Calculated properties

- LaAu4Zn [F-43m]: DFT (PBEsol) incompressibility 118 GPa
- CoTe5 (cobalt telluride) [No. 10]: r2SCAN meta-GGA (remark: doubtful) average volume per atom 30.0 Å^3/atom
- MgCoGa intermetallic [No. 107]: HISS magnetic moment per atom 0.53 Bohr magnetons per atom
- phi-AgIn2 [I4/mcm], -3% biaxial strain in the (110) plane: DFT (PBEsol) average volume per atom 21.3 Å^3/atom; vs expt.: unstrained AgIn2 (I4/mcm): volume 22.17 Å³/atom (diffraction)
- Ca2SnTe2Se [No. 12]: DFT (PBEsol) (remark: doubtful: it relaxed to a cell whose proportions differ from the given one's by over 8%) incompressibility 45 GPa
- BiNbO4 [C2]: DFT (PBEsol) (remark: doubtful: two programs disagree under PBEsol) average volume per atom 15.4 Å^3/atom; vs expt.: BiNbO4 (P-1): volume 13.55 Å³/atom (diffraction)
- ordered In0.5Al0.5N [No. 156], [1-100] axis strained uniaxially by -1.6%: r2SCAN meta-GGA average volume per atom 12.8 Å^3/atom
- ordered HfTe0.75Se0.25 [No. 107]: HSE06+D3(BJ) (remark: doubtful: it relaxed to a cell whose proportions differ from the given one's by over 8%) formation energy from the elements -1.01 eV/atom